Calculated properties

* Ga3AlAs4 in Cm: HSE06@PBE theoretical energy gap 1.51 eV; vs measured: Ga0.75Al0.25As (alloy, F-43m): band gap = 1.81 eV (film, 300 K, direct, reflectivity)
* tantalum pentoxide in Pmmn, orthorhombic, biaxial ε_∥ = +1.2%, (001) plane: SevenNet-0 (machine-learned potential) cell volume per atom 14.5 A^3/atom; vs measured: unstrained Ta2O5 (Pmmm): volume = 12.73 Å³/atom (diffraction)
* Sc2InGa2N5 in R-3m, rhombohedral, biaxial ε_∥ = +0.75%, (0001) plane: DFT-PBE lattice constant a 3.187 Å, c lattice constant 38.26 Å, density ρ 6.133 g/cm^3, ⟨d_NN⟩ 2.218 Å, distance from indium to the closest atom in its first coordination shell 2.329 Å, first-shell In bond distance (max.) 2.329 Å
* LiPd4CuAl2 in R-3m, rhombohedral: PET-OMat-S (machine-learned potential) heat of formation -0.72 eV/atom
* ordered W0.5Mo0.5S2 in P-6m2, hexagonal, (0001) in-plane biaxial strain of +3%, no out-of-plane cell relaxation: optB88-vdW theoretical direct band gap 1.246 eV; vs measured: unstrained W0.5Mo0.5S2 (alloy, 2H, P63/mmc): smallest direct gap = 1.94 eV (80 K, reflectance spectroscopy)
* Ge2Si in I-4m2, tetragonal, biaxial ε_∥ = +1%, (110) plane: rev-vdW-DF2 harmonic average of the effective mass of holes over crystal directions 0.071 mₑ, strain energy 1.843 meV/atom, average of the two in-plane principal stresses (tension taken as positive) 1.283 GPa
* BSb, sheet: RPBE conduction band minimum below the vacuum level 4.10 eV
* InBN2 in Pmn2_1, orthorhombic: DFT-PBEsol theoretical energy gap 1.11 eV